First-principles data

Calculations on trigonal RbNpAu2Sb2 (space group P-3m1, trigonal) with r2SCAN+rVV10 yield a volume per atom of 29.2 Å3/atom.
With r2SCAN+rVV10, we obtain for triclinic C15H11NO3 (space group P-1, triclinic) a volume per atom of 9.0 Å3/atom.
With r²SCAN, we obtain for trigonal MgZnW2N4 (space group P-3m1, trigonal) a volume per atom of 9.9 Å3/atom.
With r²SCAN, we obtain for Mg6Ag5Al (space group Immm) a volume per atom of 18.1 Å3/atom.
Experiment gives C18H16 (C2/c) a volume of 9.17 Å³/atom (296 K, diffraction). Calculations on C18H16 (space group C2/c) with r2SCAN+rVV10 yield a volume per atom of 8.5 Å3/atom.
With r2SCAN+rVV10, we obtain for monoclinic Eu3Al2As4 (space group C2/c, monoclinic) a volume per atom of 25.3 Å3/atom.
Calculations on Hf4VBi2 (space group I4/mcm) with r²SCAN yield a volume per atom of 23.8 Å3/atom.
Calculations on Ag2InGa (space group R3m) with r²SCAN yield a volume per atom of 18.9 Å3/atom.